Simulation summary

bcc cobalt metal / r2SCAN / volume: 10.9 Å³/atom; vs lab value: Co (Fm-3m): volume 11.13 Å³/atom (291 K, diffraction)
Al7Ti6 (space group R-3m) / r2SCAN / volume: 16.1 Å³/atom
Ni3Sc7 (space group P6_3mc) / r2SCAN / volume: 19.9 Å³/atom
SrCuSn2 (space group Cmcm) / r2SCAN / volume: 25.5 Å³/atom; vs lab value: volume 25.24 Å³/atom (diffraction)
Ru2SiB2 (space group Cmmm) / r2SCAN / volume: 10.2 Å³/atom
InLa5Se4 (space group I4/m) / PBEsol / volume: 28.6 Å³/atom
CuNa2F4 (space group P2_1/c) / HSE06 / volume: 12.4 Å³/atom; vs lab value: volume 12.26 Å³/atom (diffraction)
Rb3GdBr6 (space group C2/c) / r2SCAN / volume: 38.2 Å³/atom
SnNiNdH (space group Pnma) / r²SCAN+rVV10 / volume: 16.5 Å³/atom
Mo8Sc7PrBa16O48 (space group Fmmm) / r²SCAN+U / volume: 14.1 Å³/atom
BaTeO3 (barium tellurite) (space group P2_1/m) / HSE06 / volume: 18.9 Å³/atom; vs lab value: volume 18.76 Å³/atom (diffraction)
CdPt15Si8 (space group I-4m2) / r2SCAN / volume: 15.7 Å³/atom
VFeLaCaO6 (space group Pc) / r2SCAN / volume: 11.4 Å³/atom
GaV (space group P4/mmm) / r2SCAN / volume: 14.4 Å³/atom
ordered GeTe0.2Se0.8 (space group C2/m) / r²SCAN+rVV10 / volume: 22.8 Å³/atom
In4GeBi2Te (space group I-42m) / r²SCAN+rVV10 / volume: 35.1 Å³/atom